We ran SCAN0 on substitutional chlorine on the selenium site in FeRbSe2 [No. 15] (substituted fraction x = 1/16) and found that its computed width of the largest electronic gap close to EF is 3.202 eV, its computed energy of the lowest unoccupied state relative to the highest occupied state is 3.202 eV, its total spin moment ms of the cell is 1 μB and its maximum local spin moment is 3.859 μB.
Measurements on undoped Rb2ZrCl4Br2 (alloy, Fm-3m) find an optical gap of 3.78 eV (optical band gap). When Y substituting for Zr in Rb2ZrCl4Br2 [C2/m] (1 in 4) is calculated with r²SCAN, the computed width of the largest electronic gap close to EF is 3.469 eV and the computed energy of the lowest unoccupied state relative to the highest occupied state is 0.000 eV.
We ran r²SCAN on a neutral magnesium-site vacancy in SnPt6Mg [No. 123] (relative to the pure elements, supercell of 32 atoms) and found that its E_f is 3.56 eV.
We ran GGA-PBEsol on a (1 0 1)-oriented surface of GaPdRhBa2 [No. 129] (thickness t = 8.5 Å) and found that its WF is 2.77 eV.
We ran HSE on a (1 1 0)-oriented surface of NpYSb2 [No. 123] (thickness t = 6.1 Å) and found that its computed band-gap energy is 0.00 eV.
When ZnCa [No. 194] is calculated with r²SCAN, the lattice constant a is 4.377 Å and the unit-cell edge length c is 13.86 Å.
When a (010) film of VRh5 (about 11 Å thick, with Ru for the outermost Rh) is calculated with HSE, the computed band-gap energy is 0.00 eV.
We ran r²SCAN+D4 on a neutral indium antisite on the aluminum site in Al2In3As5 [No. 12] (30 atoms per supercell) and found that its electronic density of states near the Fermi level (within about 0.4 eV) is 0.436 states/eV per atom.